crystal; symmetry; case; functional; volume [Å³/atom]; measured
Sr2Ca2Bi2Se; #139; at 4 GPa; WC; 32; -
C4H10F4GeS2; #14; at 4.5 GPa; rVV10; 9; C4H10F4GeS2 (P21/c) at ambient pressure: volume = 10.28 Å³/atom (120 K, diffraction)